Simulation summary

| Compound | Symmetry | System | observed | Theory | Remark | Result |
|---|---|---|---|---|---|---|
| Sc2BC2 | - | (110) surface slab, about 9 Å thick, with lithium in place of the outermost scandium | - | PBE | - | mean distance to the nearest neighbour 1.723 Å; height between the outermost atoms 7.100 Å; distance from a replaced site to the nearest atom of the rest of the film 2.118 Å |
| MnAl2O4 spinel | - | bismuth dopant on a manganese site, 1-in-8 replacement | - | AM05 | - | net spin moment of the cell 4.001 μB; largest spin moment on one atom 4.320 μB |
| cubic Na3SbS4 | I-43m, No. 217 | - | - | PBEsol | - | energy of formation -0.78 eV per atom |
| willemite-II Si3N4 | I-43d | Hf substituting for Si, 1 in 12 | undoped Si3N4 (cubic spinel, Fd-3m): band gap 4.8 eV (powder, soft X-ray absorption and emission spectroscopy) | PW91 | - | theoretical widest gap near the Fermi level 3.569 eV; theoretical gap between filled and empty levels 3.569 eV |
| orthorhombic RuIr3O8 | Cmmm, No. 65 | - | - | r2SCAN | doubtful: it includes the strain energy of another functional's geometry | energy of formation -1.02 eV per atom |
| orthorhombic HfPdSi | Pnma, No. 62 | (010) surface, 5.8-Å-thick slab | - | PBE | - | work function 4.39 eV |
| orthorhombic NbWMoReS8 | Pmm2, No. 25 | - | - | r2SCAN+rVV10 | - | density of states within about 0.4 eV of the Fermi level 0.367 states/eV per atom; energy of mixing from W2MoReS8 and Nb2MoReS8 in the Pmm2 structure -11.46 meV/atom |
| cubic CaS | F-43m, No. 216 | selenium dopant on a sulfur site, 1-in-16 replacement | undoped CaS (Fm-3m): band gap 4.4 eV (indirect) | HSE06@PBE | - | theoretical widest gap near the Fermi level 4.281 eV; theoretical gap between filled and empty levels 4.281 eV |